TiNiSi (No. 129) / DFT (PBE) / atomic volume: 13 Å³/atom [expt.: TiNiSi (Pnma): volume = 13.19 Å³/atom (diffraction)]
ScHfZr2N (No. 36) / PET-OMat-S (machine-learned potential) / atomic volume: 19 Å³/atom
hexagonal Na3Bi (P63/mmc) / SevenNet-l3i5 (machine-learned potential) / atomic volume: 32 Å³/atom
Sr2AlNbO6 (No. 123) / SevenNet-l3i5 (machine-learned potential) / atomic volume: 13 Å³/atom